Q: What does GGA-PBEsol give for the (100) face of Li1 Sb1 Sn1 (space group Cmc2₁) (t_film = 4.3 Å)?
A: The mean distance to the nearest neighbour is 2.765 Å, the distance between the film's outermost nuclei is 2.670 Å and the shortest distance between two atoms is 2.711 Å.

Q: What does MACE-MPA-0 (machine-learned potential) give for lead sulfite (space group P2₁/m)?
A: The volume is 16 Å³ per atom.
In the lab, it shows a volume of 14.77 Å³/atom (diffraction).

Task: estimate the PBE0@PBE result for Y2AlGaO6 (space group R3).
Answer: computed band gap 7.5 eV

Task: estimate the GGA-PBEsol result for a substitutional La impurity at the Y site in Ge2 Mg1 Y2 (space group P4/mbm) (1 in every 12 substituted).
Answer: density of states within about 0.4 eV of the Fermi level 0.332 states/eV per atom

Task: estimate the DFT-LDA result for a sheet of theophrastite (H₂NiO₂) (4 ML).
Answer: electron affinity 1.4 eV

Q: What does r²SCAN give for the (100) face of As1 Ga6 P3 Sb2 (space group C2) (t_film = 12.3 Å)?
A: The mean distance to the nearest neighbour is 2.411 Å, the distance between the film's outermost nuclei is 10.94 Å and the shortest distance between two atoms is 2.326 Å.

Task: estimate the MACE-MPA-0 (machine-learned potential) result for N4 O3 Sc2 Si3 (space group P-42₁m).
Answer: volume 11 Å³ per atom

Q: What does PBE+D3(BJ) give for a substitutional Ga impurity at the Sn site in O6 Si2 Sn1 (space group C2) (1 in every 4 substituted) (remark: doubtful: it includes the strain energy of another functional's geometry)?
A: The substitution energy is 1.6 eV.

Task: estimate the HSE06@PBE result for the (001) surface of Ba2HfO4 (space group I4/mmm) (13.6 Å film).
Answer: computed smallest direct gap 4.216 eV

Q: What does HSE06@PBE give for the (100) face of ordered Ge₀.₅Si₀.₅O₂ (space group P-42₁m) (t_film = 8.7 Å)?
A: The electron affinity is 5.0 eV.

Q: What does DFT-LDA give for face-centered cubic zirconium?
A: The density of states within about 0.2 eV of the Fermi level is 1.524 states/eV per atom and the mean Fermi velocity is 4.811 10⁵ m/s.

Q: What does DFT-LDA give for the (110) face of Co1 Os1 Sb4 (space group P2/m) (t_film = 8.5 Å)?
A: The density of states within about 0.2 eV of the Fermi level is 0.683 states/eV per atom.

Task: estimate the GGA-PBE result for a substitutional Hg impurity at the Al site (next to 1 Al and 3 Te) in a sheet of ordered AlTe₀.₅Se₀.₅ (1 in every 18 substituted).
Answer: substitution energy 1.0 eV

Q: What does r²SCAN give for a substitutional P impurity at the Ge site in ordered Ge₀.₂₅Si₀.₇₅ (space group Pmma) (doped with 25% phosphorus)?
A: The lattice constant a is 3.864 Å, the lattice constant b is 3.860 Å, the lattice constant c is 10.84 Å, the mean distance from the doped site to its 4 nearest neighbours is 2.330 Å and the change in volume per atom is -2.293 %.

Q: What does PBE+D3 give for a neutral vacancy on the In sublattice (site 2 of 2) in gamma-indium monoselenide (28-site supercell)?
A: The computed widest gap near the Fermi level is 0.818 eV and the computed gap between filled and empty levels is 0.000 eV.
Experimentally, undoped InSe (rhombohedral, R3m) has a band gap of 1.32 eV (indirect).

Task: estimate the GGA-PBEsol result for the (10-10) face of Al1 N3 Sc2 (space group P-3m1) (t_film = 10.7 Å).
Answer: surface energy 3.2 J/m²

Task: estimate the r²SCAN+D3(BJ) result for the (110) surface of LiI (space group Fm-3m) (17.0 Å film).
Answer: electron affinity 1.7 eV
Measurements on LiI (Fm-3m) find an electron affinity of 1.4 eV.

Task: estimate the GGA-PBE result for a substitutional B impurity at the C site in cubic dititanium carbide (doped with 25% boron).
Answer: density of states within about 0.4 eV of the Fermi level 0.618 states/eV per atom

Q: What does rigid-ion Morse (force field) give for Ge1 Mg2 O6 Si1 (space group Cm)?
A: The volume is 10 Å³ per atom.

Task: estimate the GGA-PBE result for the (001) face of Si4 Ti1 V1 (space group P2/c) (t_film = 6.1 Å).
Answer: density of states within about 0.2 eV of the Fermi level 0.642 states/eV per atom, spin polarisation near the Fermi level 14.26 % and largest spin moment on one atom 1.093 μB

Q: What does GGA-PBE give for Ge1 Si2 (space group C2/m)?
A: The lattice constant a is 13.04 Å, the lattice constant b is 3.938 Å and the lattice constant c is 5.562 Å.

Task: estimate the GGA-PBE result for a substitutional C impurity at the N site (site 3 of 4) in Al1 N8 Sc1 Y6 (space group C2/m) (doped with 12.5% carbon).
Answer: net spin moment of the cell 1 μB and largest spin moment on one atom 0.472 μB

Q: What does GGA-PBE give for a substitutional Bi impurity at the Te site in Hg1 O6 Te1 W1 (space group P-42₁m) (1 in every 4 substituted)?
A: The lattice constant a is 5.373 Å, the lattice constant c is 9.503 Å, the mean distance from the doped site to its 4 nearest neighbours is 2.321 Å and the change in volume per atom is 0.004 %.

Task: estimate the RPBE result for the (110) face of rock-salt scandium nitride (space group Fm-3m) (t_film = 8.0 Å).
Answer: work function 3.0 eV